Computed values

Crystal  Symmetry  Case  Theory  Remark  Result  experiment
defect chalcopyrite HgGa2Te4  I-4  -  r²SCAN  -  volume 33 Å³ per atom  -
T2-Al2MgC2  P-3m1  -  the Wannier-Mott model (on r2SCAN's masses and permittivity)  by the Wannier-Mott model  calculated binding energy of the exciton that the optical gap counts 0.07 eV  -
CuSc2Si2  C2/m  -  r²SCAN  -  shear modulus 75 GPa; Young's modulus 184 GPa  -
Bi2LuO4Br  P4/mmm  -  r²SCAN  -  volume 17 Å³ per atom  volume 16.82 Å³/atom (diffraction)
GaBaH5  Pmn21  -  r²SCAN  -  net magnetic moment 0.0 μB per atom  -
In2BaC2  P-3m1  -  r²SCAN  -  bulk modulus 87 GPa  -
ordered Mg0.75Zn0.25Te  P-43m  -  r2SCAN+rVV10  -  density 4.20 g/cm³; energy above competing phases 15 meV/atom; cohesive energy 3.03 eV/atom  -
lithium nickel oxide  C2/m  -  r²SCAN  -  volume 8 Å³ per atom  -
Ti3AlO  Cmcm  (010) surface  r²SCAN  -  surface energy 2.0 J/m²  -
BaP3  P21/c  -  r²SCAN  -  net magnetic moment 0.0 μB per atom  -
GaVO3  P63/mmc  -  r2SCAN+U  -  density 5.40 g/cm³; energy above competing phases 63 meV/atom  -
SnV2O6  C2/m  -  DFT (HSE06)  -  band gap of the HSE06 run from which G0W0 starts 2.25 eV  -